Zr6Cr3Ir2Pt (Cmmm, orthorhombic); PBEsol (remark: doubtful: it relaxed to a cell whose proportions differ from the given one's by over 8%); net magnetic moment: 0.18 μB/atom
VRh (Cmmm, orthorhombic), +0.8% uniaxial strain along [001]; SevenNet-l3i5 (machine-learned potential) (remark: without LO-TO splitting); highest zone-center phonon frequency: 251 cm-1
Zr2AuZn (Pmm2, orthorhombic); PET-OMat-S (machine-learned potential); shear modulus (Hill average): 33.03 GPa; Young's modulus (Hill average): 90.08 GPa; Poisson's ratio (Hill average): 0.363; longitudinal speed of sound in a polycrystal: 4.003 km/s; transverse speed of sound in a polycrystal: 1.854 km/s; elastic Debye temperature: 232.1 K
BaMg3La2 (P4/mmm, tetragonal); HISS; lowest optical phonon at the zone centre (negative if imaginary): 56.92 cm⁻¹
YPd2Sn (Fm-3m, cubic), at 5 GPa; r2SCAN; lowest optical phonon at the zone centre (negative if imaginary): 74.10 cm⁻¹; electron-phonon coupling constant λ: 1.292; electrons' mean free path at 300 K: 2.778 nm; vs observed: YPd2Sn (Fm-3m) at ambient pressure: electron–phonon coupling constant 0.7 (polycrystal, by McMillan's formula, inverted McMillan formula from Tc and the Debye temperature)
half-Heusler HfPdSn (F-43m, cubic), +1.2% biaxial strain in the (111) plane; r2SCAN; lattice constant a: 6.351 Å; density: 10.47 g/cm³; mean distance to the nearest neighbour: 2.723 Å; shortest distance from Sn to its first shell of neighbours: 2.730 Å; longest distance from Sn to its first shell of neighbours: 2.757 Å; strain normal to the (111) plane: -0.854 %; vs observed: unstrained HfPdSn (F-43m): a = 6.299 Å (diffraction)
Sn2HfSiO8 (Imm2, orthorhombic); GW (G0W0@r2SCAN); calculated smallest direct gap: 4.199 eV
InWO4 (Cmmm); PBEsol; formation energy: -1.87 eV/atom
ordered Sb0.5As2.5Ga2 (R3m, rhombohedral); PET-OMat-S (machine-learned potential); lowest optical phonon at the zone centre (negative if imaginary): 14.89 cm⁻¹
Y3InO (Pm-3m, cubic); LDA; density of states within about 0.2 eV of the Fermi level: 0.497 states/eV per atom
InGa3P4 (Pm); HSE06; lowest optical phonon at the zone centre (negative if imaginary): 64.00 cm⁻¹
CsAgC2 (P42/mmc); PBEsol; lowest optical phonon at the zone centre (negative if imaginary): 28.42 cm⁻¹; mean electronic relative permittivity: 3.356; long-wavelength refractive index (mean over directions): 1.832; birefringence (extraordinary less ordinary index): -0.220
Ti3CN2 (Cm, monoclinic); HSE06; calculated band gap: 0.00 eV
CoPtF6 (R-3), at 3 GPa; r2SCAN+rVV10; calculated band gap: 1.34 eV
Ta4FeCo (I422, tetragonal), +1.5% shear strain between [110] and [001]; HSE06; density of states within about 0.2 eV of the Fermi level: 0.655 states/eV per atom; energy relative to the unstrained cell: 0.734 meV/atom; shear stress: 1.017 GPa
Pr2Sn2O5S2 (I4/mmm), on the lattice of Pr2Ti2O5S2; PBEsol+SOC; calculated band gap: 0.00 eV
LiH3S2 (C2/m); DD-PBE0; calculated band gap: 6.55 eV
Pt2Si2S3O3 (Cm, monoclinic); SCAN+rVV10; volume: 16.4 Å³/atom
In2GeTe (I-42d), +1.6% biaxial strain in the (001) plane; PET-MAD-S 1.6 (machine-learned potential) (remark: without LO-TO splitting); highest zone-center phonon frequency: 237 cm-1
ordered Mg0.75Zn0.25S0.75Te0.25 (Pm, monoclinic); r2SCAN+rVV10; hole mass (harmonic mean over directions): 0.409 m_e
La3AuN3 (P4/mmm, tetragonal); HSE06 (remark: doubtful: it includes the strain energy of another functional's geometry); formation energy: -1.19 eV/atom
Ca2MgAg (Cmmm, orthorhombic); PBEsol; lattice constant a: 5.229 Å; lattice constant b: 5.216 Å; lattice constant c: 7.932 Å; density: 3.260 g/cm³; mean distance to the nearest neighbour: 3.216 Å; mean distance from Ag to its 8 nearest neighbours: 3.154 Å
BaAgO2 (Cmmm, orthorhombic); SG4; volume: 17.2 Å³/atom
SrGa3Al (I4mm, tetragonal); PBEsol; phonon-limited resistivity at 300 K: 19.1 μΩ cm
CaNiZnSi2 (I-4m2, tetragonal); HSE12s; elastic constant C33: 194.7 GPa; elastic constant C44: 65.16 GPa; Poisson's ratio (Hill average): 0.246; longitudinal speed of sound in a polycrystal: 6.226 km/s; transverse speed of sound in a polycrystal: 3.613 km/s; elastic Debye temperature: 470.6 K
ordered Ti0.5Zr0.5SnAs (P4mm, tetragonal); r2SCAN; formation energy: -0.45 eV/atom
ordered Ba0.5Ca0.5Mg3La2 (I4/mmm, tetragonal); WC; formation energy: -0.08 eV/atom
K3RbZnAs2 (R3m, rhombohedral); PBEsol; bulk modulus: 16 GPa
Mg3Mn3Se4Te2 (P3m1, trigonal), +3% biaxial strain in the (0001) plane, other dimensions held; r2SCAN (remark: not the ground state; without LO-TO splitting); highest zone-center phonon frequency: 292 cm-1
K4BeP2 (R-3m); GW (G0W0@PBEsol); calculated smallest direct gap: 2.299 eV
ordered CrAl0.5Ga0.5S3 (Cm, monoclinic); LDA; mean electron effective mass: 0.94 m_e
Cs2SrZnBi2 (P-4m2, tetragonal); PBEsol; bulk modulus: 17 GPa